Simulation summary

Within r²SCAN, PbCdSnH₂ (#156) is found to have a volume of 20 Å³/atom.
LiZrZn₂ (#225) (under 2 GPa) was studied in GGA-PBEsol, where its volume equals 16 Å³/atom.
In experiments on KCl (Fm-3m), the volume is 31.08 Å³/atom (298 K, diffraction). rock-salt KCl (Fm-3m) was studied in PBE+D3, where its volume equals 32 Å³/atom.
In the lab, GeO2 (P3121) at ambient pressure shows a volume of 13.54 Å³/atom (298 K, diffraction). GeO2 (P3221) (at 9 GPa) was studied in GGA-PBE, where its volume equals 12 Å³/atom.
BiP₆ (#12) (uniaxial [001] strain of +1.5%) was studied in PET-OMat-S (machine-learned potential), where its volume equals 20 Å³/atom.
Within PBE+D3(BJ), ordered Sb₂Se₁.₅Te₁.₅ (#12) (under 6 GPa) is found to have a volume of 26 Å³/atom.
MgSn₅O₆ (#99) was studied in PBE+D3(BJ), where its volume equals 17 Å³/atom.
Hf2TiN3 (P-3m1) (+3% biaxial strain in the (0001) plane) was studied in GGA-PBE, where its volume equals 11 Å³/atom.
Within DFT-LDA, Sc2Ge2Te5 (P-3m1) is found to have a volume of 27 Å³/atom.
Within SevenNet-0+D3(BJ) (machine-learned potential), ordered YIn₀.₅Ga₀.₅O₃ (#187) is found to have a volume of 14 Å³/atom.
Rb2AgMnF6 (Fm-3m) (+1.6% uniaxial strain along [111]) was studied in PET-OMat-S (machine-learned potential), where its volume equals 17 Å³/atom.
Experimentally, SiO2 (P3221) has a volume of 12.55 Å³/atom (diffraction). Within DFT-LDA, quartz (SiO₂) (#154) is found to have a volume of 12 Å³/atom.
SiC₃ (#115) (+1.5% (001) biaxial strain) was studied in PET-MAD-S 1.6+D3(BJ) (machine-learned potential), where its volume equals 8 Å³/atom.
Within rev-vdW-DF2, PtPdSe₄ (#14) is found to have a volume of 22 Å³/atom.
Within GGA-PBE, Rb4PtPdF12 (R-3m) (at 3 GPa) is found to have a volume of 17 Å³/atom.
ordered Sn₀.₅Ge₀.₅S (#26) was studied in vdW-DF-C09, where its volume equals 22 Å³/atom.
As measured, BaTiO3 (Amm2) has a volume of 12.87 Å³/atom (diffraction). Within DFT-LDA, BaTiO₃ (#38) is found to have a volume of 12 Å³/atom.
TiSi₃O₈ (#5) was studied in SevenNet-l3i5 (machine-learned potential), where its volume equals 18 Å³/atom.
ordered GaAs₀.₂₅Sb₀.₇₅ (#156) was studied in GGA-PBE, where its volume equals 28 Å³/atom.
WMo (Cmmm) (-0.8% uniaxial strain along [001]) was studied in AM05, where its volume equals 15 Å³/atom.
When As (R-3m) is measured, the volume is 21.53 Å³/atom (diffraction). Within DFT-LDA, simple cubic As is found to have a volume of 19 Å³/atom.
Sc₄In₃N₇ (#166) (-2% (0001) biaxial strain) was studied in PET-OMAD-S (machine-learned potential), where its volume equals 11 Å³/atom.
MgSc₂O₄ (#139) was studied in r²SCAN, where its volume equals 11 Å³/atom.
Within MACE-MPA-0+D3(BJ) (machine-learned potential), Ga7AlN8 (Cm) (-1.5% uniaxial strain along [010]) is found to have a volume of 11 Å³/atom.
As measured, AlYO3 (P63/mmc) at ambient pressure has a volume of 12.34 Å³/atom (diffraction). AlYO₃ (#156) (under 6 GPa) was studied in revPBE, where its volume equals 12 Å³/atom.
Within PET-OMat-S (machine-learned potential), CoNbMo₂O₁₀ (#99) is found to have a volume of 15 Å³/atom.
In the lab, BaSb2O6 (P-31m) shows a volume of 15.59 Å³/atom (294 K, diffraction). Within CHGNet 0.3.0 (machine-learned potential), BaSb₂O₆ (#162) is found to have a volume of 16 Å³/atom.
Within SevenNet-0 (machine-learned potential), PtCoNiSi₆ (#156) is found to have a volume of 14 Å³/atom.
Within rev-vdW-DF2, Al₃B₅N₈ (#25) is found to have a volume of 11 Å³/atom.
Within PET-OMAD-S (machine-learned potential), Zn₆HgTe₇ (#160) is found to have a volume of 29 Å³/atom.
Within GGA-PBEsol, BaCuTiO₄ (#107) is found to have a volume of 12 Å³/atom.
ordered TlCl₀.₅Br₀.₅ (#166) was studied in WC, where its volume equals 34 Å³/atom.